First-principles data

hybrid DFT (HSE06) run on A15 V3Ge (Pm-3n), -1.2% uniaxial strain along [110] finished: density of states within about 0.2 eV of the Fermi level = 0.803 states/eV per atom, energy relative to the unstrained cell = -1.555 meV/atom, uniaxial stress, positive in tension = -0.584 GPa
DFT-PBEsol run on ordered Ba₀.₂₅Ca₀.₇₅S (P4/mmm) finished: elastic constant C33 = 125.7 GPa, elastic constant C44 = 26.38 GPa, Poisson's ratio (Hill average) = 0.243, longitudinal speed of sound in a polycrystal = 5.627 km/s, transverse speed of sound in a polycrystal = 3.277 km/s, elastic Debye temperature = 369.6 K
hybrid DFT (HSE06) run on Ta₂O₅ (Cmmm) (remark: without LO-TO splitting) finished: highest zone-center phonon = 864 cm-1
DFT (r2SCAN) run on B1 CdS, under biaxial strain of +2% in the (111) plane finished: calculated band gap = 0.66 eV [experimental value: unstrained CdS (P63mc): band gap = 2.58 eV (at 1.3 K)]
DFT (r2SCAN) run on Cs₂PdF₆ (P3̄m1) finished: static dielectric constant = 5.9
hybrid DFT (HSE06) run on MgCd₂S₃ (P3̄m1) finished: calculated smallest direct gap = 2.522 eV
DFT (r2SCAN) run on CeAg₂Ga (Fm3̄m) finished: lowest optical phonon at the zone centre (negative if imaginary) = 83.18 cm⁻¹
DFT (r2SCAN) run on SrHfPd₂Al (I4̄m2) (remark: doubtful) finished: resistivity from phonons at 300 K (in the basal plane) = 57.82 μΩ cm, resistivity from phonons at 300 K (along c) = 96.58 μΩ cm, electron-phonon coupling constant λ = 0.774, electrons' mean free path at 300 K = 2.413 nm
DFT (r2SCAN) run on Co₄PtNi (P6/mmm), at a pressure of 9 GPa finished: magnetic moment = 1.50 μB/atom
rev-vdW-DF2 run on Ag₃TiF₇ (R3m) (remark: doubtful: it includes the strain energy of another functional's geometry) finished: formation energy = -2.13 eV/atom
DFT (r2SCAN) run on Sc2PbTiO6 (R3), +3.6% biaxial strain in the (0001) plane (remark: without LO-TO splitting) finished: highest zone-center phonon = 639 cm-1
DFT (r2SCAN) run on ordered In₀.₅Ga₀.₅S (P2₁/m), under biaxial strain of +2.4% in the (010) plane finished: energy relative to the unstrained cell = 3.571 meV/atom, mean in-plane stress, positive in tension = 0.795 GPa
DFT (r2SCAN) run on Heusler MnPd₂In, under biaxial strain of +1.5% in the (001) plane (remark: without LO-TO splitting) finished: highest zone-center phonon = 186 cm-1
DFT (LDA) run on LaSeO3Cl (P21/m) (remark: doubtful) finished: hole mass (harmonic mean over directions) = 2.720 m_e
hybrid DFT (HSE06) run on K3Sc3TeSe5 (Cm) finished: hole mass (harmonic mean over directions) = 0.388 m_e, shear modulus (Hill average) = 25.87 GPa, Young's modulus (Hill average) = 64.02 GPa, highest zone-centre vibration of the computed cell = 278.9 cm⁻¹, energy of mixing from KScSe2 and KScTe2 in the R-3m structure = 10.79 meV/atom, Poisson's ratio (Hill average) = 0.238
SCAN run on Hf₂PtPd (Cmmm) finished: density of states within about 0.2 eV of the Fermi level = 0.781 states/eV per atom, mean Fermi velocity = 5.461 10⁵ m/s
GW (G₀W₀@r2SCAN) run on InGa4P5 (I-4m2) finished: calculated smallest direct gap = 2.250 eV
DFT (r2SCAN) run on LiYAuGa (F-43m) (remark: without LO-TO splitting) finished: highest zone-center phonon = 288 cm-1
PET-OMat-S (machine-learned potential) run on InAl₂N₃ (P3̄m1) finished: volume = 9.9 Å³/atom
rMS-RPBEl run on NiCuTe (F-43m), -2% biaxial strain in the (001) plane finished: density of states within about 0.2 eV of the Fermi level = 0.492 states/eV per atom, mean Fermi velocity = 6.084 10⁵ m/s, energy relative to the unstrained cell = 4.575 meV/atom, mean in-plane stress, positive in tension = -1.698 GPa
PET-MAD-S 1.6+D3(BJ) (machine-learned potential) run on Al₃P₂As (Imm2), under biaxial strain of +0.5% in the (100) plane finished: volume = 21.1 Å³/atom
DFT (r2SCAN) run on BeMg₃Te₄ (Cm) (remark: doubtful: two programs disagree under PBEsol) finished: volume = 30.8 Å³/atom
DFT-PBEsol run on Na₂ZnSnSTe₃ (Cm) finished: volume = 32.2 Å³/atom
DFT (r2SCAN) run on Hf₃Fe₂CoPt₆ (C2/m) finished: mean distance from Co to its 12 nearest neighbours = 2.783 Å, mean distance from Fe to its 12 nearest neighbours = 2.792 Å